DFT results

According to PET-OMat-S (machine-learned potential), Cs2PbCuBr6 (space group Fm-3m, no. 225) has a K0 of 24 GPa.

At the PET-OMAD-S (machine-learned potential) level, L12 Pt3Sn (space group Pm-3m, no. 221) ((110) biaxial strain, ε = -0.75%) shows a softest optical mode frequency at q = 0 (negative if unstable) of 87.80 cm-1.

At the optB88-vdW level, B2 RuAl shows a K0 of 195 GPa. When it is measured, the bulk modulus is 208 GPa (polycrystal, experimental column of Table 8).

At the DFT-PBE level, MoCoCu2 (space group Amm2) (+3% uniaxial strain along [100]) shows a density of states within about 0.2 eV of the Fermi energy of 0.841 states/eV per atom, an electron spin polarization in an energy window around EF of -20.28 %, a largest atomic spin magnetic moment of 0.551 Bohr magnetons, an E_strain of 8.466 meV per atom and a longitudinal stress in uniaxial tension (+) or compression (−) of 7.355 GPa.

According to MACE-MPA-0 (machine-learned potential), Sc2AuGaGe2 (space group Pmm2, no. 25) has a K0 of 89 GPa.

According to DFT-r2SCAN, Co2Pt3Si10 (space group I4/mmm, no. 139) ((001) biaxial strain, ε = -1.2%) has a density of states within about 0.4 eV of the Fermi energy of 0.164 states/eV per atom, an E_strain of 2.332 meV per atom and a ⟨σ∥⟩ (tension positive) of -2.075 GPa.

At the DFT-PBE level, TiSiC2 (space group P63mc, no. 186) shows a cell volume per atom of 11.8 Å³/atom.

According to r2SCAN+D3(BJ), MoReS2Te2 (space group P-6m2, no. 187) has an a of 3.395 Å, a c-axis lattice parameter of 12.99 Å, a density of 7.702 g/cm^3 and a ⟨dNN⟩ of 2.553 Å.

According to PBE0, ordered Ge0.75Si0.25 (space group P3m1, no. 156) ((0001) biaxial strain, ε = +0.75%) has a calculated energy band gap of 1.40 eV.

At the bond-order (force field) level, CdZnTe2 (space group P3m1) (+1.5% uniaxial strain along [11-20], other dimensions held) shows an E_strain of 1.634 meV per atom and a longitudinal stress in uniaxial tension (+) or compression (−) of 1.076 GPa.

According to HSE06@PBE, ordered CdIn0.5Ga1.5O4 (space group R-3m, no. 166) ((0001) biaxial strain, ε = -1.2%) has a calculated energy band gap of 2.89 eV.

At the BLYP level, CrMoN2 (space group P-3m1, no. 164) (+1.5% [1-100] uniaxial strain) shows a density of states within about 0.2 eV of the Fermi energy of 0.748 states/eV per atom, an average electron speed at the Fermi level of 3.941 10⁵ m/s, an E_strain of 2.998 meV per atom and a longitudinal stress in uniaxial tension (+) or compression (−) of 6.196 GPa.

According to HSE06@PBE, AlF3 (space group Pm-3m, no. 221) ((111) biaxial strain, ε = +1.5%) has a calculated energy band gap of 9.84 eV. As measured, unstrained AlF3 (R-3c) has a band gap of 11.0 eV (approximate value).

According to DFT-PBE, LaAu3GaAl (space group P2/m) has an a of 5.474 Å, a b-axis lattice constant of 4.511 Å, a c-axis lattice parameter of 5.588 Å, a density of 11.23 g/cm^3, a ⟨dNN⟩ of 2.800 Å and an angle between the a and c axes of the conventional cell of 117.7 degrees.

At the PBE+D3(BJ) level, CdI2-type MgI2 (space group P-3m1) (+2% biaxial strain in the (0001) plane) shows a harmonic average of the effective mass of holes over crystal directions of 0.605 m_0, an E_strain of 4.632 meV per atom and a ⟨σ∥⟩ (tension positive) of 1.091 GPa.

At the PBE+D3(BJ) level, Ta3Nb3Br16 (space group Cm) (-0.5% biaxial strain in the (001) plane) shows a cell volume per atom of 25.0 Å³/atom.